According to PBE0@PBE, SrPbZr2O6 [I-42m] (+3% uniaxial strain along [100], other dimensions held) has a calculated smallest direct gap of 5.826 eV. At the RPBE level, Ge2Bi2Te5 [Cm] shows a calculated smallest direct gap of 0.384 eV. At the GGA-PBEsol level, Ta2O5 [Pmmn] (+1.5% (100) biaxial strain) shows a calculated smallest direct gap of 2.995 eV. Experiment gives unstrained Ta2O5 (Amm2) a band gap of 4.0 eV (powder, diffuse reflectance). At the r²SCAN level, α-Na2MoO4 (+0.5% [001] uniaxial strain) shows a calculated smallest direct gap of 4.868 eV. Measurements on unstrained Na2MoO4 (Fd-3m) find an optical gap of 4.57 eV (absorption edge from [F(R)hv]^2 plot, UV-Vis diffuse reflectance). At the HSE level, Li2RhAlO4 [P-3m1] shows a calculated smallest direct gap of 3.257 eV. According to HSE, rock-salt GaN has a calculated smallest direct gap of 3.658 eV. As measured, GaN (P63mc) has a band gap of 3.39 eV (bulk). At the GW (G₀W₀@PBE) level, SiC [P3m1] shows a calculated smallest direct gap of 3.813 eV. In the lab, SiC (cubic, F-43m) shows a smallest direct gap of 6.0 eV (300 K). According to GGA-PBE, InGaAlP3 [P3m1] (started as P3m1 (form 2)) has a calculated smallest direct gap of 0.931 eV. At the HSE level, chalcopyrite ZnSiAs2 [I-42d] (fixed ZnGeAs2 cell) shows a calculated smallest direct gap of 1.552 eV. In the lab, unstrained ZnSiAs2 (I-42d) shows a smallest direct gap of 2.12 eV (300 K, reflectance spectra). At the LDA level, a 2D sheet of AsI3 shows a calculated smallest direct gap of 2.202 eV. According to GW (G₀W₀@LDA), tetragonal ZrO2 has a calculated smallest direct gap of 5.883 eV. Experimentally, ZrO2 (tetragonal, P42/nmc) has a smallest direct gap of 5.87 eV (film, nanostructure, 5 nm layers in Al2O3 nanolaminate, Al2O3 absorption subtracted, optical transmission and reflection). At the GFN1-xTB (tight binding) level, Ge2Si [C2/m] (+1% (010) biaxial strain) (remark: doubtful: the gap is so narrow that the bands may be crossed or inverted) shows a calculated smallest direct gap of 0.083 eV. At the HSEsol level, Sc2O3 [R-3] shows a calculated smallest direct gap of 5.934 eV. When Sc2O3 (cubic, Ia-3) is measured, the band gap is 6.0 eV. At the HSE06@PBE level, PbCdSn2S4 [C2/m] (-2.25% biaxial strain in (100), no Poisson relaxation) shows a calculated smallest direct gap of 0.922 eV. According to HSE, HTlO2 [Pa-3] has a calculated smallest direct gap of 0.664 eV. According to GGA-PBEsol, HfS2 [Fd-3m] (+2% (111) biaxial strain) has a calculated smallest direct gap of 0.537 eV. According to PBE0@PBE, ordered W0.75Mo0.25O3 [P4] (-2% [001] uniaxial strain) has a calculated smallest direct gap of 2.910 eV. According to rev-vdW-DF2, TiSi2O6 [C2] has a calculated smallest direct gap of 4.352 eV. At the HSE06@PBE level, a 2D sheet of Pt3TeSSe4 (+1.6% uniaxial strain along the shortest lattice vector, other dimensions fixed) shows a calculated smallest direct gap of 1.733 eV. According to HSE06@PBE, ordered GeS0.5Se0.5 [Pmn21] (shear strain of +2.4% between the [100] and [001] directions) has a calculated smallest direct gap of 1.701 eV. In the lab, unstrained GeS0.5Se0.5 (alloy, Pnma) shows a smallest direct gap of 1.38 eV (polarised absorption and photoreflectance). According to GGA-PBE, In2GaAl2P5 [Cm] (-2% (010) biaxial strain) has a calculated smallest direct gap of 1.612 eV. According to GGA-PBEsol, PbSnS2 [Pmc21] has a calculated smallest direct gap of 0.902 eV. At the GW (G₀W₀@PBE) level, scheelite SrWO4 [I41/a] (+3.6% [001] uniaxial strain) shows a calculated smallest direct gap of 6.578 eV. At the mBJ level, wurtzite InAs (+2% [1-100] uniaxial strain, lateral dimensions fixed) shows a calculated smallest direct gap of 0.248 eV. In the lab, InAs (wurtzite, P63mc) shows a band gap of 0.48 eV (nanostructure, 10 K, polarized photocurrent spectroscopy).